Calculated properties

| formula | space group | case | functional | remark | result | measured |
|---|---|---|---|---|---|---|
| B₂Al₄AsSb₅ | P3m1, no. 156 | - | PET-OMat-S (machine-learned potential) | - | shear modulus (Hill average) 33.27 GPa; Young's modulus (Hill average) 84.06 GPa; elastic constant C11 100.3 GPa; elastic constant C12 33.07 GPa; elastic constant C13 34.43 GPa; elastic constant C33 132.3 GPa | - |
| ilmenite CdSnO3 | R-3 | - | PBEsol | - | lowest optical phonon at the zone centre (negative if imaginary) 102.7 cm⁻¹; mean lattice thermal conductivity at 300 K 7.390 W/(m K); lattice thermal conductivity across the c axis at 300 K 8.240 W/(m K); lattice thermal conductivity along the c axis at 300 K 5.689 W/(m K); mean lattice thermal conductivity at 300 K with a single isotope of each element 7.486 W/(m K) | - |
| CuInSTe | I2₁2₁2₁, no. 24 | - | PBEsol | - | bulk modulus 61 GPa | - |
| Sc₂Ru₃In intermetallic | Cmmm, no. 65 | - | PBEsol | without LO-TO splitting | top optical phonon 255 cm-1 | - |
| SnSi7 | P3m1 | +3.6% biaxial strain in the (0001) plane | r2SCAN | - | lattice constant a 4.067 Å; lattice constant c 12.92 Å; density 2.830 g/cm³; mean distance to the nearest neighbour 2.409 Å; shortest distance from Sn to its first shell of neighbours 2.543 Å; longest distance from Sn to its first shell of neighbours 2.611 Å | - |
| L12 Mn₃Ge | Pm3̄m, no. 221 | +1.2% uniaxial strain along [001] | HSE06 | - | density of states within about 0.2 eV of the Fermi level 0.575 states/eV per atom; spin polarisation near the Fermi level -53.63 %; largest spin moment on one atom 4.336 μB | unstrained Mn3Ge (Pm-3m): ordered moment 0.87 μB (powder, for Mn, saturation magnetisation per Mn) |
| RbCdYF6 | P312 | - | AM05 | doubtful: it includes the strain energy of another functional's geometry | energy of formation -3.11 eV/atom | - |
| A15 Ti₃Pt | - | -2% biaxial strain in the (111) plane | PET-OMAD-S (machine-learned potential) | - | volume 15.1 Å³/atom | unstrained Ti3Pt (Pm-3n): volume 15.91 Å³/atom (diffraction) |
| RbPBr6 | C2/m | - | PBEsol | without LO-TO splitting | top optical phonon 353 cm-1 | - |
| Ac₄N₂Se₃ | C2/m, no. 12 | - | r2SCAN | - | static permittivity 17.2 | - |
| AgIn₂PSe₂ | I4̄m2, no. 119 | +1% biaxial strain in the (001) plane, other dimensions held | PBEsol | - | lowest optical phonon at the zone centre (negative if imaginary) 33.77 cm⁻¹ | - |
| HfThCl8 | I-4m2 | - | CAM-B3LYP+SOC | - | lowest optical phonon at the zone centre (negative if imaginary) 41.38 cm⁻¹ | - |
| scandium zinc indium oxide (ScZn₃InO₆) | R3m, no. 160 | - | SCAN+rVV10 | - | hole mass (harmonic mean over directions) 1.097 m_e | - |
| Hf2AlSi2 | Immm | -1.6% biaxial strain in the (010) plane | PBEsol | - | density of states within about 0.2 eV of the Fermi level 0.389 states/eV per atom; energy relative to the unstrained cell 7.228 meV/atom; mean in-plane stress, positive in tension -4.386 GPa | - |
| strontium zinc sulfide (SrZn₄S₅) | C2/m, no. 12 | - | r2SCAN | - | density 4.488 g/cm³; mean distance to the nearest neighbour 2.505 Å; lattice constant a 12.10 Å; lattice constant b 3.687 Å; lattice constant c 9.522 Å; β of the conventional cell 117.4 ° | - |
| beryllium copper indium telluride (Be₂CuInTe₄) | I4̄2m, no. 121 | - | PET-OMat-S (machine-learned potential) | without LO-TO splitting | top optical phonon 446 cm-1 | - |
| CdGa₄As₄Te | R3m, no. 160 | - | PBEsol | - | lowest optical phonon at the zone centre (negative if imaginary) 25.00 cm⁻¹ | - |
| Ta2NbSi | Ama2 | - | r²SCAN+D3(BJ)-ATM+SOC | - | volume 16.4 Å³/atom | - |
| ordered Ti₀.₅Hf₀.₅B | Amm2, no. 38 | - | PBEsol | - | phonon-limited resistivity at 300 K 19.2 μΩ cm | - |
| sodium manganese antimonide (NaMnSb) | P4/nmm, no. 129 | -0.5% uniaxial strain along [100] | MACE-MPA-0 (machine-learned potential) | - | highest zone-centre vibration of the computed cell 179.5 cm⁻¹; energy relative to the unstrained cell 0.079 meV/atom; uniaxial stress, positive in tension -0.188 GPa | - |
| mercury cadmium zinc telluride (HgCdZn₂Te₄) | P4̄m2, no. 115 | - | PET-OMat-S (machine-learned potential) | - | shear modulus (Hill average) 17.00 GPa; Young's modulus (Hill average) 44.34 GPa; elastic constant C11 63.64 GPa; elastic constant C12 18.02 GPa; elastic constant C13 31.14 GPa; elastic constant C33 51.98 GPa | - |
| HfZrPt₂Ga₄ intermetallic | Amm2, no. 38 | at 16 GPa | MACE-MPA-0 (machine-learned potential) | - | lowest optical phonon at the zone centre (negative if imaginary) 83.46 cm⁻¹ | - |
| rock-salt YN | - | +1% biaxial strain in the (001) plane | r2SCAN | - | lowest optical phonon at the zone centre (negative if imaginary) 163.5 cm⁻¹ | - |
| YRu₂SiP | I4mm, no. 107 | - | MACE-MPA-0 (machine-learned potential) | without LO-TO splitting | top optical phonon 346 cm-1 | - |